{"formula": "Sc8RhGa2", "sg": "C2/m", "xc": "DFT (r2SCAN)", "free-carrier plasma frequency [eV]": 1.32, "root mean square (RMS) electron velocity on the Fermi surface [×10⁵ m/s]": 1.71, "λ × ρ_0 [×10⁻¹⁶ Ω m²]": 52.6, "plasma frequency along the direction where it is lowest [eV]": 0.89, "plasma frequency along the direction where it is highest [eV]": 1.54, "ρ_0λ along the best axis [×10⁻¹⁶ Ω m²]": 39.0}
{"formula": "ordered Mg0.2Zn0.8Zr", "sg": "P4/mmm", "xc": "DFT (r2SCAN)", "free-carrier plasma frequency [eV]": 1.88, "root mean square (RMS) electron velocity on the Fermi surface [×10⁵ m/s]": 3.36, "λ × ρ_0 [×10⁻¹⁶ Ω m²]": 48.9, "plasma frequency along the direction where it is lowest [eV]": 1.73, "plasma frequency along the direction where it is highest [eV]": 1.95, "ρ_0λ along the best axis [×10⁻¹⁶ Ω m²]": 45.9}
{"formula": "Ti2AuAl3", "sg": "P6_3/mmc", "xc": "DFT (r2SCAN)", "free-carrier plasma frequency [eV]": 2.93, "root mean square (RMS) electron velocity on the Fermi surface [×10⁵ m/s]": 2.89, "λ × ρ_0 [×10⁻¹⁶ Ω m²]": 18.9, "plasma frequency along the direction where it is lowest [eV]": 2.25, "plasma frequency along the direction where it is highest [eV]": 3.96, "ρ_0λ along the best axis [×10⁻¹⁶ Ω m²]": 11.0}
{"formula": "Ba2Au5Sn3", "sg": "Ibam", "xc": "DFT (r2SCAN)", "free-carrier plasma frequency [eV]": 3.05, "root mean square (RMS) electron velocity on the Fermi surface [×10⁵ m/s]": 4.60, "λ × ρ_0 [×10⁻¹⁶ Ω m²]": 26.4, "plasma frequency along the direction where it is lowest [eV]": 2.55, "plasma frequency along the direction where it is highest [eV]": 3.38, "ρ_0λ along the best axis [×10⁻¹⁶ Ω m²]": 20.4}
{"formula": "Mo2RhPt5", "sg": "Amm2", "xc": "DFT (r2SCAN)", "free-carrier plasma frequency [eV]": 4.10, "root mean square (RMS) electron velocity on the Fermi surface [×10⁵ m/s]": 3.99, "λ × ρ_0 [×10⁻¹⁶ Ω m²]": 13.4, "plasma frequency along the direction where it is lowest [eV]": 2.52, "plasma frequency along the direction where it is highest [eV]": 4.70, "ρ_0λ along the best axis [×10⁻¹⁶ Ω m²]": 10.5}
{"formula": "CuMg2GeSe4", "sg": "I-42m", "xc": "r²SCAN+rVV10", "free-carrier plasma frequency [eV]": 2.05, "root mean square (RMS) electron velocity on the Fermi surface [×10⁵ m/s]": 3.10, "λ × ρ_0 [×10⁻¹⁶ Ω m²]": 38.3, "plasma frequency along the direction where it is lowest [eV]": 0.91, "plasma frequency along the direction where it is highest [eV]": 2.42, "ρ_0λ along the best axis [×10⁻¹⁶ Ω m²]": 27.9}
{"formula": "Pd8Al2Sn", "sg": "C2/m", "xc": "DFT (r2SCAN)", "free-carrier plasma frequency [eV]": 5.39, "root mean square (RMS) electron velocity on the Fermi surface [×10⁵ m/s]": 6.61, "λ × ρ_0 [×10⁻¹⁶ Ω m²]": 12.2, "plasma frequency along the direction where it is lowest [eV]": 4.97, "plasma frequency along the direction where it is highest [eV]": 6.06, "ρ_0λ along the best axis [×10⁻¹⁶ Ω m²]": 10.1}
{"formula": "MnPtZn4", "sg": "Cmmm", "xc": "DFT (r2SCAN)", "free-carrier plasma frequency [eV]": 4.76, "root mean square (RMS) electron velocity on the Fermi surface [×10⁵ m/s]": 6.63, "λ × ρ_0 [×10⁻¹⁶ Ω m²]": 15.4, "plasma frequency along the direction where it is lowest [eV]": 4.47, "plasma frequency along the direction where it is highest [eV]": 5.16, "ρ_0λ along the best axis [×10⁻¹⁶ Ω m²]": 12.9}
{"formula": "NiPdZn4", "sg": "C2/m", "xc": "DFT (r2SCAN)", "free-carrier plasma frequency [eV]": 7.19, "root mean square (RMS) electron velocity on the Fermi surface [×10⁵ m/s]": 9.04, "λ × ρ_0 [×10⁻¹⁶ Ω m²]": 9.13, "plasma frequency along the direction where it is lowest [eV]": 5.78, "plasma frequency along the direction where it is highest [eV]": 7.90, "ρ_0λ along the best axis [×10⁻¹⁶ Ω m²]": 7.81}
{"formula": "Pd6Cu5Ge", "sg": "Immm", "xc": "DFT (r2SCAN)", "free-carrier plasma frequency [eV]": 4.86, "root mean square (RMS) electron velocity on the Fermi surface [×10⁵ m/s]": 7.25, "λ × ρ_0 [×10⁻¹⁶ Ω m²]": 15.8, "plasma frequency along the direction where it is lowest [eV]": 4.67, "plasma frequency along the direction where it is highest [eV]": 4.98, "ρ_0λ along the best axis [×10⁻¹⁶ Ω m²]": 15.3}
{"formula": "Ba2Pt2Zn", "sg": "Immm", "xc": "DFT (r2SCAN)", "free-carrier plasma frequency [eV]": 4.08, "root mean square (RMS) electron velocity on the Fermi surface [×10⁵ m/s]": 5.19, "λ × ρ_0 [×10⁻¹⁶ Ω m²]": 16.7, "plasma frequency along the direction where it is lowest [eV]": 2.93, "plasma frequency along the direction where it is highest [eV]": 4.94, "ρ_0λ along the best axis [×10⁻¹⁶ Ω m²]": 11.7}
{"formula": "CrCoIr3", "sg": "P-1", "xc": "DFT (r2SCAN)", "free-carrier plasma frequency [eV]": 2.24, "root mean square (RMS) electron velocity on the Fermi surface [×10⁵ m/s]": 1.90, "λ × ρ_0 [×10⁻¹⁶ Ω m²]": 20.7, "plasma frequency along the direction where it is lowest [eV]": 2.01, "plasma frequency along the direction where it is highest [eV]": 2.47, "ρ_0λ along the best axis [×10⁻¹⁶ Ω m²]": 17.0}
{"formula": "Ba3YPt2O9", "sg": "P-3m1", "xc": "DFT (r2SCAN)", "free-carrier plasma frequency [eV]": 1.12, "root mean square (RMS) electron velocity on the Fermi surface [×10⁵ m/s]": 1.08, "λ × ρ_0 [×10⁻¹⁶ Ω m²]": 46.1, "plasma frequency along the direction where it is lowest [eV]": 1.02, "plasma frequency along the direction where it is highest [eV]": 1.17, "ρ_0λ along the best axis [×10⁻¹⁶ Ω m²]": 43.7}
{"formula": "La2Ni3CuP4", "sg": "P-4m2", "xc": "DFT (r2SCAN)", "free-carrier plasma frequency [eV]": 3.27, "root mean square (RMS) electron velocity on the Fermi surface [×10⁵ m/s]": 4.57, "λ × ρ_0 [×10⁻¹⁶ Ω m²]": 22.3, "plasma frequency along the direction where it is lowest [eV]": 2.55, "plasma frequency along the direction where it is highest [eV]": 3.58, "ρ_0λ along the best axis [×10⁻¹⁶ Ω m²]": 18.4}
{"formula": "La4RhAg3", "sg": "P4/mmm", "xc": "DFT (r2SCAN)", "free-carrier plasma frequency [eV]": 3.93, "root mean square (RMS) electron velocity on the Fermi surface [×10⁵ m/s]": 4.29, "λ × ρ_0 [×10⁻¹⁶ Ω m²]": 14.7, "plasma frequency along the direction where it is lowest [eV]": 3.84, "plasma frequency along the direction where it is highest [eV]": 3.97, "ρ_0λ along the best axis [×10⁻¹⁶ Ω m²]": 14.0}
{"formula": "Sr4Ga3Sn", "sg": "Pmm2", "xc": "DFT (r2SCAN)", "free-carrier plasma frequency [eV]": 2.34, "root mean square (RMS) electron velocity on the Fermi surface [×10⁵ m/s]": 3.39, "λ × ρ_0 [×10⁻¹⁶ Ω m²]": 32.7, "plasma frequency along the direction where it is lowest [eV]": 1.17, "plasma frequency along the direction where it is highest [eV]": 2.83, "ρ_0λ along the best axis [×10⁻¹⁶ Ω m²]": 23.6}
{"formula": "Sc2TiPt3", "sg": "Immm", "xc": "DFT (r2SCAN)", "free-carrier plasma frequency [eV]": 3.66, "root mean square (RMS) electron velocity on the Fermi surface [×10⁵ m/s]": 4.45, "λ × ρ_0 [×10⁻¹⁶ Ω m²]": 18.2, "plasma frequency along the direction where it is lowest [eV]": 1.80, "plasma frequency along the direction where it is highest [eV]": 5.01, "ρ_0λ along the best axis [×10⁻¹⁶ Ω m²]": 11.1}
{"formula": "LaIn5", "sg": "Immm", "xc": "DFT (r2SCAN)", "free-carrier plasma frequency [eV]": 5.57, "root mean square (RMS) electron velocity on the Fermi surface [×10⁵ m/s]": 8.57, "λ × ρ_0 [×10⁻¹⁶ Ω m²]": 14.3, "plasma frequency along the direction where it is lowest [eV]": 5.44, "plasma frequency along the direction where it is highest [eV]": 5.77, "ρ_0λ along the best axis [×10⁻¹⁶ Ω m²]": 13.6}
{"formula": "Cs2MgU2S6", "sg": "C2/m", "xc": "r²SCAN+rVV10", "free-carrier plasma frequency [eV]": 0.63, "root mean square (RMS) electron velocity on the Fermi surface [×10⁵ m/s]": 1.57, "λ × ρ_0 [×10⁻¹⁶ Ω m²]": 206, "plasma frequency along the direction where it is lowest [eV]": 0.05, "plasma frequency along the direction where it is highest [eV]": 1.08, "ρ_0λ along the best axis [×10⁻¹⁶ Ω m²]": 71.4}
{"formula": "SrLaMgZn", "sg": "F-43m", "xc": "DFT (r2SCAN)", "free-carrier plasma frequency [eV]": 3.87, "root mean square (RMS) electron velocity on the Fermi surface [×10⁵ m/s]": 4.96, "λ × ρ_0 [×10⁻¹⁶ Ω m²]": 16.9}
{"formula": "Sc5Ga2Ge2", "sg": "Cmce", "xc": "DFT (r2SCAN)", "free-carrier plasma frequency [eV]": 2.19, "root mean square (RMS) electron velocity on the Fermi surface [×10⁵ m/s]": 2.89, "λ × ρ_0 [×10⁻¹⁶ Ω m²]": 31.9, "plasma frequency along the direction where it is lowest [eV]": 2.00, "plasma frequency along the direction where it is highest [eV]": 2.35, "ρ_0λ along the best axis [×10⁻¹⁶ Ω m²]": 29.0}
{"formula": "RuV4S8", "sg": "P6_3/mmc", "xc": "DFT (r2SCAN)", "free-carrier plasma frequency [eV]": 1.21, "root mean square (RMS) electron velocity on the Fermi surface [×10⁵ m/s]": 1.98, "λ × ρ_0 [×10⁻¹⁶ Ω m²]": 71.1, "plasma frequency along the direction where it is lowest [eV]": 0.93, "plasma frequency along the direction where it is highest [eV]": 1.63, "ρ_0λ along the best axis [×10⁻¹⁶ Ω m²]": 45.8}
{"formula": "fcc Ir", "sg": "Fm-3m", "experimental value": "Ir (Fm-3m): product of resistivity and mean free path 3.8 10⁻¹⁶ Ω m² (film, 295 K, by Fuchs' model, Fuchs-Sondheimer fit of resistivity against thickness)", "xc": "DFT (r2SCAN)", "free-carrier plasma frequency [eV]": 10.85, "root mean square (RMS) electron velocity on the Fermi surface [×10⁵ m/s]": 8.64, "λ × ρ_0 [×10⁻¹⁶ Ω m²]": 3.73}
{"formula": "LuPd2Si2", "sg": "I4/mmm", "xc": "DFT (r2SCAN)", "free-carrier plasma frequency [eV]": 5.61, "root mean square (RMS) electron velocity on the Fermi surface [×10⁵ m/s]": 6.93, "λ × ρ_0 [×10⁻¹⁶ Ω m²]": 11.0, "plasma frequency along the direction where it is lowest [eV]": 4.77, "plasma frequency along the direction where it is highest [eV]": 7.00, "ρ_0λ along the best axis [×10⁻¹⁶ Ω m²]": 7.55}
{"formula": "FeCo7Ni2", "sg": "P-1", "xc": "DFT (r2SCAN)", "free-carrier plasma frequency [eV]": 6.25, "root mean square (RMS) electron velocity on the Fermi surface [×10⁵ m/s]": 4.35, "λ × ρ_0 [×10⁻¹⁶ Ω m²]": 8.58, "plasma frequency along the direction where it is lowest [eV]": 6.07, "plasma frequency along the direction where it is highest [eV]": 6.38, "ρ_0λ along the best axis [×10⁻¹⁶ Ω m²]": 7.86}
{"formula": "Ti6NbSb", "sg": "Amm2", "xc": "DFT (r2SCAN)", "free-carrier plasma frequency [eV]": 1.41, "root mean square (RMS) electron velocity on the Fermi surface [×10⁵ m/s]": 1.27, "λ × ρ_0 [×10⁻¹⁶ Ω m²]": 35.4, "plasma frequency along the direction where it is lowest [eV]": 1.28, "plasma frequency along the direction where it is highest [eV]": 1.52, "ρ_0λ along the best axis [×10⁻¹⁶ Ω m²]": 29.8}
{"formula": "Sc4Rh2PtZn", "sg": "R-3m", "xc": "DFT (r2SCAN)", "free-carrier plasma frequency [eV]": 4.72, "root mean square (RMS) electron velocity on the Fermi surface [×10⁵ m/s]": 5.84, "λ × ρ_0 [×10⁻¹⁶ Ω m²]": 13.4, "plasma frequency along the direction where it is lowest [eV]": 4.63, "plasma frequency along the direction where it is highest [eV]": 4.76, "ρ_0λ along the best axis [×10⁻¹⁶ Ω m²]": 13.3}
{"formula": "Mn2FeRu", "sg": "F-43m", "xc": "DFT (r2SCAN)", "free-carrier plasma frequency [eV]": 2.48, "root mean square (RMS) electron velocity on the Fermi surface [×10⁵ m/s]": 1.81, "λ × ρ_0 [×10⁻¹⁶ Ω m²]": 17.4}
{"formula": "SrPd4Bi2", "sg": "P4_2/mnm", "xc": "DFT (r2SCAN)", "free-carrier plasma frequency [eV]": 3.31, "root mean square (RMS) electron velocity on the Fermi surface [×10⁵ m/s]": 4.79, "λ × ρ_0 [×10⁻¹⁶ Ω m²]": 23.1, "plasma frequency along the direction where it is lowest [eV]": 2.67, "plasma frequency along the direction where it is highest [eV]": 4.31, "ρ_0λ along the best axis [×10⁻¹⁶ Ω m²]": 14.8}
{"formula": "Ca2Rh3Si", "sg": "R-3m", "xc": "DFT (r2SCAN)", "free-carrier plasma frequency [eV]": 4.33, "root mean square (RMS) electron velocity on the Fermi surface [×10⁵ m/s]": 5.42, "λ × ρ_0 [×10⁻¹⁶ Ω m²]": 15.0, "plasma frequency along the direction where it is lowest [eV]": 3.82, "plasma frequency along the direction where it is highest [eV]": 5.22, "ρ_0λ along the best axis [×10⁻¹⁶ Ω m²]": 10.9}
{"formula": "Sr5Sn3F", "sg": "I4/mcm", "xc": "DFT (r2SCAN)", "free-carrier plasma frequency [eV]": 1.16, "root mean square (RMS) electron velocity on the Fermi surface [×10⁵ m/s]": 2.03, "λ × ρ_0 [×10⁻¹⁶ Ω m²]": 82.4, "plasma frequency along the direction where it is lowest [eV]": 0.95, "plasma frequency along the direction where it is highest [eV]": 1.49, "ρ_0λ along the best axis [×10⁻¹⁶ Ω m²]": 50.9}
{"formula": "LaPt2Ga5", "sg": "Immm", "xc": "DFT (r2SCAN)", "free-carrier plasma frequency [eV]": 5.03, "root mean square (RMS) electron velocity on the Fermi surface [×10⁵ m/s]": 8.06, "λ × ρ_0 [×10⁻¹⁶ Ω m²]": 16.6, "plasma frequency along the direction where it is lowest [eV]": 4.12, "plasma frequency along the direction where it is highest [eV]": 5.64, "ρ_0λ along the best axis [×10⁻¹⁶ Ω m²]": 14.2}